Simulation summary

compound  symmetry  system  method  remark  result  experiment
Sr2ZnS2F2  P-4m2  -  DFT-PBEsol  -  lowest optical phonon at the zone centre (negative if imaginary) 89.77 cm⁻¹; mean electronic relative permittivity 4.467; long-wavelength refractive index (mean over directions) 2.114; birefringence (extraordinary less ordinary index) -0.193  -
Ag2CsBr3  #71  -  SevenNet-0+D3(BJ) (machine-learned potential)  without LO-TO splitting  highest zone-center phonon frequency 144 cm-1  -
Zr2NaAsTe2  #166  -  MACE-MPA-0 (machine-learned potential)  -  lowest optical phonon at the zone centre (negative if imaginary) 74.21 cm⁻¹  -
Ca2LiPSe  #123  -  DFT-r2SCAN  -  mean electron effective mass 0.25 m_e  -
ZnCuBa2  #160  -  DFT-HSE06  -  formation energy -0.13 eV/atom  -
HfNa2Rb2Te4  #21  -  r²SCAN+D3(BJ)  -  mean electronic relative permittivity 3.956; long-wavelength refractive index (mean over directions) 1.989  -
Sc3Al  Pm-3m  -  DFT-HSE06  -  volume 22.0 Å³/atom  -
Sr2ZrSnO6  C2/m  -  DFT-PBEsol  doubtful  hole mass (harmonic mean over directions) 2.104 m_e  -
MgHfPtZn  F-43m  at 10 GPa  optPBE-vdW  without LO-TO splitting  highest zone-center phonon frequency 289 cm-1  -
VNbGaCrO8  #8  -  B3PW91  doubtful: it includes the strain energy of another functional's geometry  energy of mixing from CrGaV2O8 and CrGaNb2O8 in the C2/m structure 9.445 meV/atom  -
Ge3Si6C  #8  uniaxially strained by +1.5% along [001]  MACE-MPA-0 (machine-learned potential)  -  volume 19.1 Å³/atom  -
BiNa2CsBr6  #146  -  DFT-PBEsol  -  lowest optical phonon at the zone centre (negative if imaginary) 29.60 cm⁻¹; mean electronic relative permittivity 3.485; long-wavelength refractive index (mean over directions) 1.867; birefringence (extraordinary less ordinary index) -0.012  -
K2SO4  I4/mmm  -  TM  -  formation energy -1.11 eV/atom  K2SO4 (orthorhombic, Pnma): formation enthalpy -1438 kJ/mol
InCu2ScO4  #164  -  r²SCAN+D3(BJ)-ATM  -  formation energy -1.97 eV/atom  -
SbTaO4  #36  -  DFT-r2SCAN  -  volume 13.8 Å³/atom  SbTaO4 (Pnna): volume 13.37 Å³/atom (diffraction)
Be2Na2PAs  #187  -  N12  without LO-TO splitting  highest zone-center phonon frequency 643 cm-1  -
Ga2CaSb2O7  #155  -  DFT-PBEsol  -  calculated band gap 3.07 eV  -
Ir2MoTa  #119  in the TaFeIr2 lattice  DFT-PBEsol  -  lowest optical phonon at the zone centre (negative if imaginary) 142.8 cm⁻¹  -
MgZn5S6  #12  -  SevenNet-0 (machine-learned potential)  -  formation energy -0.65 eV/atom  -
ZnNiY2Si2  #25  under 2.5 GPa  r²SCAN+rVV10  -  density of states within about 0.2 eV of the Fermi level 0.536 states/eV per atom  -
HfZrRh2As2  R3m  -  DFT-HSE06  doubtful: it includes the strain energy of another functional's geometry  formation energy -1.28 eV/atom  -
Be6CdS7  #160  -  PET-MAD-S 1.6+D3(BJ) (machine-learned potential)  -  volume 15.5 Å³/atom  -
InCuIrZr  #216  -  LDA+SOC  -  formation energy -0.44 eV/atom  -
NOCl  P21/c  at 4 GPa  HSE12  -  calculated band gap 2.98 eV  -